| formula | space group | method | result | measured |
|---|---|---|---|---|
| cubic perovskite SrSiO₃ | - | Boltzmann equation in r2SCAN | fraction of the phonon thermal conductivity carried by interband tunneling at 300 K (r2SCAN BTE) 3.07 %; κph anisotropy ratio (max/min, 300 K, r2SCAN-BTE) 1.00; lattice thermal conductivity along the least conductive direction at 300 K (BTE, r2SCAN) 17.06 W/m·K; mean relative phonon linewidth at 300 K (r2SCAN) 2.0 %; r2SCAN direction-averaged lattice thermal conductivity κL at 300 K 17.06 W/m·K | - |
| Zr₃Lu₄O₁₂ | P1̄, No. 2 | Boltzmann equation in r2SCAN | fraction of the phonon thermal conductivity carried by interband tunneling at 300 K (r2SCAN BTE) 9.92 %; maximum-to-minimum directional phonon thermal conductivity ratio at 300 K from the r²SCAN functional 1.3; smallest principal value of the lattice thermal conductivity tensor at 300 K calculated with the r²SCAN functional 4.17 W/m·K; mean relative phonon linewidth at 300 K (r2SCAN) 2.4 %; average lattice thermal conductivity at 300 K from the Boltzmann transport equation with r2SCAN 4.92 W/m·K | - |
| anti-La2O3-type Mg₃Sb₂ | - | Boltzmann equation in r2SCAN+rVV10 | fraction of the phonon thermal conductivity carried by interband tunneling at 300 K (r2SCAN BTE) 9.00 %; κph anisotropy ratio (max/min, 300 K, r2SCAN-BTE) 1.02; lattice thermal conductivity along the least conductive direction at 300 K (BTE, r2SCAN) 1.54 W/m·K; r2SCAN BTE mode-averaged phonon linewidth normalized by frequency at 300 K 6.00 %; average lattice thermal conductivity at 300 K from the Boltzmann transport equation with r2SCAN 1.55 W/m·K | thermal conductivity = 1.4 W/(m K) (300 K, lattice part, undoped p-type, approximate) |
| SnAlAuTe₄ | Imma, No. 74 | Boltzmann equation in r2SCAN+rVV10 | fraction of the phonon thermal conductivity carried by interband tunneling at 300 K (r2SCAN BTE) 18.68 %; r2SCAN BTE mode-averaged phonon linewidth normalized by frequency at 300 K 4.89 % | - |
| MgBa₂AsP | Cmc2₁, No. 36 | Boltzmann equation in r2SCAN+rVV10 | fraction of the phonon thermal conductivity carried by interband tunneling at 300 K (r2SCAN BTE) 3.52 %; lattice thermal conductivity anisotropy κ_max/κ_min at 300 K (dispersion-corrected r2SCAN) 2; lattice thermal conductivity along the least conductive direction at 300 K (dispersion-corrected r2SCAN) 1.54 W/m·K; mean phonon Γ/ω (r2SCAN+vdW, 300 K) 1.8 %; average lattice thermal conductivity at 300 K from the Boltzmann transport equation with r2SCAN 2.31 W/m·K | - |
| YLa₃O₆ | R3̄, No. 148 | Boltzmann equation in r2SCAN | fraction of the phonon thermal conductivity carried by interband tunneling at 300 K (r2SCAN BTE) 6.00 %; κph anisotropy ratio (max/min, 300 K, r2SCAN-BTE) 1.16; lattice thermal conductivity along the least conductive direction at 300 K (BTE, r2SCAN) 6.59 W/m·K; r2SCAN BTE mode-averaged phonon linewidth normalized by frequency at 300 K 2.20 %; r2SCAN direction-averaged lattice thermal conductivity κL at 300 K 7.3 W/m·K | - |
| Ru2TiSn | I4/mmm | Boltzmann equation in r2SCAN+rVV10 | fraction of the phonon thermal conductivity carried by interband tunneling at 300 K (r2SCAN BTE) 1.78 %; κph anisotropy ratio (max/min, 300 K, r2SCAN-BTE) 1.10; lattice thermal conductivity along the least conductive direction at 300 K (BTE, r2SCAN) 16.61 W/m·K; r2SCAN BTE mode-averaged phonon linewidth normalized by frequency at 300 K 0.29 %; average lattice thermal conductivity at 300 K (r2SCAN+rVV10) 17.7 W/m·K | - |
| TiNbO₅H | Pnma, No. 62 | Boltzmann equation in r2SCAN+rVV10 | fraction of the phonon thermal conductivity carried by interband tunneling at 300 K (r2SCAN BTE) 12.45 %; r2SCAN BTE mode-averaged phonon linewidth normalized by frequency at 300 K 3.31 %; average lattice thermal conductivity at 300 K (r2SCAN+rVV10) 3.75 W/m·K | - |
| PtS | P4₂/m, No. 84 | Boltzmann equation in r2SCAN | fraction of the phonon thermal conductivity carried by interband tunneling at 300 K (r2SCAN BTE) 0.30 %; κph anisotropy ratio (max/min, 300 K, r2SCAN-BTE) 1.09; lattice thermal conductivity along the least conductive direction at 300 K (BTE, r2SCAN) 30.02 W/m·K; r2SCAN BTE mode-averaged phonon linewidth normalized by frequency at 300 K 0.15 %; r2SCAN direction-averaged lattice thermal conductivity κL at 300 K 31.9 W/m·K | - |
| chalcopyrite CuGaS2 | I-42d | Boltzmann equation in r2SCAN | fraction of the phonon thermal conductivity carried by interband tunneling at 300 K (r2SCAN BTE) 1.52 %; κph anisotropy ratio (max/min, 300 K, r2SCAN-BTE) 1.14; lattice thermal conductivity along the least conductive direction at 300 K (BTE, r2SCAN) 10.58 W/m·K; r2SCAN BTE mode-averaged phonon linewidth normalized by frequency at 300 K 2.77 %; r2SCAN direction-averaged lattice thermal conductivity κL at 300 K 11.1 W/m·K | thermal conductivity = 9.3 W/(m K) (295 K) |
| Cu2HgSiTe3S | Cm | Boltzmann equation in r2SCAN+rVV10 | fraction of the phonon thermal conductivity carried by interband tunneling at 300 K (r2SCAN BTE) 5.97 %; κph anisotropy ratio (max/min, 300 K, r2SCAN-BTE) 1.48; lattice thermal conductivity along the least conductive direction at 300 K (BTE, r2SCAN) 1.00 W/m·K; r2SCAN BTE mode-averaged phonon linewidth normalized by frequency at 300 K 3.63 %; average lattice thermal conductivity at 300 K from the Boltzmann transport equation with r2SCAN 1.28 W/m·K | - |
| Sn₃RhCo₃Ge₃Te₆ | R3̄, No. 148 | Boltzmann equation in r2SCAN | fraction of the phonon thermal conductivity carried by interband tunneling at 300 K (r2SCAN BTE) 5.97 %; κph anisotropy ratio (max/min, 300 K, r2SCAN-BTE) 1.09; lattice thermal conductivity along the least conductive direction at 300 K (BTE, r2SCAN) 3.12 W/m·K; r2SCAN BTE mode-averaged phonon linewidth normalized by frequency at 300 K 0.70 %; average lattice thermal conductivity at 300 K from the Boltzmann transport equation with r2SCAN 3.30 W/m·K | - |